crystal  symmetry  system  functional  remark  computed band gap [eV]  measured
monoclinic PtPdSe4  C2/m  (100)-plane biaxial strain: +1.5%, cell clamped out of plane  vdW-DF-cx  -  0.00  -
tetragonal tellurium  P41  -  rVV10  -  0.27  Te (hexagonal, P3121): band gap = 0.34 eV
monoclinic La6As3P  Cm  ε = +1.5% along [100], all other strain components zero  AM05  -  0.00  -
GaAl2PAs2  P3m1  -  DFT (LDA)  -  1.15  -
trigonal Al5BN6  P31m  uniaxial strain ∥ [0001]: +1%  AK13  -  5.71  -
rhombohedral AlSiP  R3m  -  DD-PBE0  -  1.62  -
WTiRuNi  Pmmm  -  HISS  -  0.00  -
trigonal RuCoPbO6  P312  under 8 GPa  v2-sregTM  -  0.00  -
zircon-type lutetium phosphate  I41/amd  uniaxial strain ∥ [001]: +1.5%  r2SCAN+D4  -  6.84  unstrained LuPO4 (I41/amd): band gap = 8.27 eV (approximate value)
Ba2SSe  R-3m  on the lattice of Pb2SSe  DFT (r2SCAN)  -  1.98  -
PtCl3I  C2/m  -  HSE06+D3(BJ)  doubtful  1.30  -
tetragonal lanthanum tantalate  I41/amd  -  hybrid DFT (HSE06)  -  6.05  -
rhombohedral Al2SeS  R3m  with the lattice vectors of Ga2SeS  r2SCAN+D3(BJ)  -  1.45  -
Cd3SSe2  P3m1  -  WC  -  0.46  -
zircon-type scandium vanadate  I41/amd  -  DFT (r2SCAN)  -  2.99  optical gap = 3.49 eV (77 K, lowest band of the luminescence excitation spectrum)
ZnAl2O4 spinel  Fd-3m  -1% biaxial strain in the (110) plane  SCAN0  -  7.18  -
HgCd2S2Se  R3m  on the lattice of HgMg2S2Se  hybrid DFT (HSE06)  -  1.10  -
KTlBa2Br6  R3  -  hybrid DFT (HSE06)  -  5.20  -
rhombohedral InGa2B2P5  R3m  -  HSE12s  -  0.72  -
SnGeO4  I-4m2  -1% biaxial strain in the (001) plane  SCAN+rVV10  -  2.00  -
Cr3MnGa2  P4mm  -  DFT (PBEsol)  -  0.00  -
cubic InCdF3  Pm-3m  -  DD-r2SCANH  -  5.24  -
rhombohedral K2PbGeBr6  R3  under 6 GPa  hybrid DFT (HSE06)  -  3.29  -
lithium niobate-type zinc metagermanate  -  +1.8% shear deformation between [1-100] and [11-20]  N12  -  2.06  -